Calculated properties

In2AgLa (No. 63)
functional: DFT (r2SCAN)
V/N: 26 Å³/atom

CaMg8Al4 (I4/mmm)
functional: DFT (r2SCAN)
V/N: 22 Å³/atom

Zn3Mg4 (No. 191)
functional: DFT (r2SCAN)
V/N: 18 Å³/atom

VPdSrO5 (No. 2)
functional: DFT (r2SCAN)
V/N: 14 Å³/atom

Ga2AgY3 (No. 123)
functional: DFT (r2SCAN)
V/N: 23 Å³/atom

PaS2 (No. 189)
functional: DFT (r2SCAN)
V/N: 21 Å³/atom

LuKGe2O6 (No. 15)
functional: DFT (r2SCAN)
V/N: 14 Å³/atom

Zn2LuNaF8 (No. 97)
functional: DFT (r2SCAN)
V/N: 12 Å³/atom

Sc3Ni6Zn2 (Im-3m)
functional: DFT (r2SCAN)
V/N: 14 Å³/atom

WRu3 (I4/mmm)
functional: DFT (r2SCAN)
V/N: 14 Å³/atom

Cs2Sb2O5 (P1)
functional: DFT (r2SCAN)
V/N: 23 Å³/atom

RbIO4 (No. 88)
functional: DFT (r2SCAN)
V/N: 19 Å³/atom
observed: volume = 19.04 Å³/atom (diffraction)

CoLa2Ge2 (No. 12)
functional: DFT (r2SCAN)
V/N: 23 Å³/atom

GaPd2Mg (No. 225)
functional: DFT (r2SCAN)
V/N: 15 Å³/atom

PtAg2Zn5 (I4/mmm)
functional: DFT (r2SCAN)
V/N: 15 Å³/atom

C11H12N4O3S (No. 2)
functional: r2SCAN+rVV10
V/N: 9 Å³/atom

Pt2Rh7 (No. 162)
functional: DFT (r2SCAN)
V/N: 14 Å³/atom

CeP5O14 (P1)
functional: r2SCAN+U
V/N: 14 Å³/atom
observed: volume = 13.53 Å³/atom (diffraction)

AgNb3S6 (P63/mcm)
functional: DFT (r2SCAN)
V/N: 20 Å³/atom

Au2Eu3 (No. 148)
functional: DFT (r2SCAN)
V/N: 30 Å³/atom

Sc12Fe6Zn (Im-3)
functional: DFT (r2SCAN)
V/N: 19 Å³/atom

La5Si3P (P63/mcm)
functional: DFT (r2SCAN)
V/N: 29 Å³/atom

Sc4Nb2Ga3N3 (C2/c)
functional: DFT (r2SCAN)
V/N: 15 Å³/atom

CaSeO3 (No. 62)
functional: DFT (r2SCAN)
V/N: 14 Å³/atom